Simulation summary

Within DD-RSH-CAM, cubic Dy$_{2}$O$_{3}$ (space group Ia$\bar{3}$, #206) (geometry: r2SCAN) (remark: 4f levels left out) is found to have a theoretical band gap of 6.89 eV. In experiments on Dy2O3 (Ia-3), the band gap is 4.9 eV (optical edge). zircon-type HoVO$_{4}$ was studied in r2SCAN+D4, where its isotropic shear modulus equals 56.6 GPa, its isotropic Young's modulus equals 151 GPa, its isotropic Poisson's ratio equals 0.333, its elastic constant C11 equals 276 GPa, its elastic constant C12 equals 54.1 GPa and its elastic constant C13 equals 93.0 GPa. Experiment gives HoVO4 (I41/amd) a C11 of 246.4 GPa.